Computed values

[PBEsol] CuPt-ordered In0.5Ga0.5Sb: cell volume per atom = 31.6 Å³/atom
[PBEsol] PbSn2O3 (No. 11): E_f = -1.30 eV/atom
[PBEsol] Pd2Si (P-62m): cell volume per atom = 13.9 Å³/atom [lab value: volume = 13.94 Å³/atom (diffraction)]
[PET-OMat-S (machine-learned potential)] LuCuNCl (P3m1): lowest zone-center optical phonon frequency (negative if imaginary) = -83.56 cm^-1